Calculated properties

ringwoodite (Mg2SiO4), Ir dopant on a Si site, 1 in every 4 substituted by GGA-PBEsol (remark: doubtful) -> calculated largest spacing between adjacent energy levels near the Fermi level 1.330 eV [measured: undoped Mg2SiO4 (Pnma): optical gap 8.4 eV (optical absorption and reflectivity)]
orthorhombic CdZn3Se2Te2 (Pmm2), Cl dopant on a Se site (next to 4 Zn), 1 in every 8 substituted by HSE -> calculated largest spacing between adjacent energy levels near the Fermi level 1.425 eV, calculated HOMO-LUMO energy gap ΔEHL 0.000 eV
orthorhombic PbGaBO4 (Pnma), neutral vacancy on the B sublattice, supercell of 28 atoms by r²SCAN -> calculated largest spacing between adjacent energy levels near the Fermi level 2.054 eV, calculated HOMO-LUMO energy gap ΔEHL 0.438 eV
triclinic Bi5SbSe2Te7 (P1), neutral Bi on the Te site (site 6 of 7), supercell of 30 atoms by HSE06+D3(BJ) -> calculated largest spacing between adjacent energy levels near the Fermi level 0.460 eV, calculated HOMO-LUMO energy gap ΔEHL 0.000 eV